Simulation summary

formula & symmetry & system & method & remark & result & measured \\
\hline
monoclinic Ca$_{2}$Al$_{3}$InO$_{8}$ & Pm, No. 6 & - & DFT (LDA) & - & enthalpy of mixing ΔH$_{mix}$ from the P21/m end members CaAl$_{2}$O$_{4}$ and CaIn$_{2}$O$_{4}$ 51.85 meV atom⁻¹ & - \\
rhombohedral ordered Hg$_{0.2}$Zn$_{0.8}$Te & R3m, No. 160 & at 2 GPa & DFT-HSE06 & - & mean atomic volume 29.1 Å³ per atom & - \\
trigonal TiTaS$_{3}$Se & P3m1, No. 156 & on the lattice of HfTaS3Se & DFT-HSE06 & - & near-Fermi-level density of states (DOS, window half-width ≈ 0.2 eV) 0.347 states/eV per atom & - \\
tetragonal CaIrGe$_{3}$ & I4mm, No. 107 & - & DFT-PBEsol & - & basal-plane resistivity scaling figure of merit (ρ$_{0λ}$) 23.56 10⁻¹⁶ Ω m²; ρλ along the c-axis 13.61 10⁻¹⁶ Ω m²; isotropic Poisson ratio (VRH) 0.336; longitudinal wave velocity of the polycrystalline aggregate 4.353 km s⁻¹; isotropic aggregate V$_{S}$ 2.163 km s⁻¹; elastic-constant Debye temperature T$_{D}$ 269.8 K & - \\
monoclinic Mg$_{2}$ZrS$_{3}$O & Cm, No. 8 & - & HSE12s & - & calculated bandgap 3.11 eV & - \\
GaAlB2N4 & R3m & at 20 GPa & DFT-r2SCAN & - & cell length a 2.794 Å; c-axis length 27.83 Å; calculated density 4.616 g/cm^3; average nearest-neighbor distance ⟨d$_{NN}$⟩ 1.633 Å; d$_{min}$(Ga–first shell) 1.825 Å; longest Ga–neighbour distance in the first coordination sphere 1.891 Å & - \\
CuNb2S5O & P1 & - & vdW-DF-cx+U & doubtful: it includes the strain energy of another functional's geometry & enthalpy of mixing ΔH$_{mix}$ from the P$\bar{1}$ end members CuNb$_{2}$O$_{6}$ and CuNb$_{2}$S$_{6}$ 48.28 meV atom⁻¹ & - \\
cubic MgAgPtZn & F$\bar{4}$3m, No. 216 & - & MACE-MPA-0 (machine-learned potential) & - & polycrystalline shear modulus in the Voigt-Reuss-Hill approximation 21.52 GPa; E$_{VRH}$ 60.24 GPa; C$_{11}$ 104.1 GPa; C$_{12}$ 97.48 GPa; C$_{44}$ 56.90 GPa; isotropic Poisson ratio (VRH) 0.399 & - \\
ZnBr2 & P42/nmc & - & HSE06+D3(BJ) & - & mean atomic volume 27.8 Å³ per atom & ZnBr2 (I41/acd): volume 29.42 Å³/atom (diffraction) \\
monoclinic CsLiO$_{2}$Cl & Cm, No. 8 & - & SevenNet-0 (machine-learned potential) & without LO-TO splitting & highest Γ-point phonon frequency 1229 cm-1 & - \\
tetragonal Ag$_{2}$TeI$_{4}$ & I4/m, No. 87 & -0.8% biaxial strain in the (100) plane & GFN1-xTB (tight binding) & - & lowest q = 0 optical phonon frequency ν$_{opt}$ (minus sign if imaginary) 37.46 cm-1 & - \\
monoclinic Li$_{2}$SrSnTeSe$_{3}$ & Cm, No. 8 & - & DFT-PBEsol & - & longitudinal wave velocity of the polycrystalline aggregate 3.298 km s⁻¹; isotropic aggregate V$_{S}$ 1.792 km s⁻¹; elastic-constant Debye temperature T$_{D}$ 200.6 K & - \\
orthorhombic VNbN$_{2}$ & Pmm2, No. 25 & - & DFT-r2SCAN & - & near-Fermi-level density of states (DOS, window half-width ≈ 0.2 eV) 0.106 states/eV per atom & - \\
LaPtGe2As & I4mm & - & r2SCAN+SOC & - & mean atomic volume 20.5 Å³ per atom & - \\
trigonal In$_{2}$ZrCl$_{6}$ & P$\bar{3}$m1, No. 164 & - & DFT (LDA) & - & mean atomic volume 24.7 Å³ per atom & - \\
orthorhombic MgPbPAs & I2$_{1}$2$_{1}$2$_{1}$, No. 24 & - & DFT-r2SCAN & - & mean atomic volume 27.8 Å³ per atom & - \\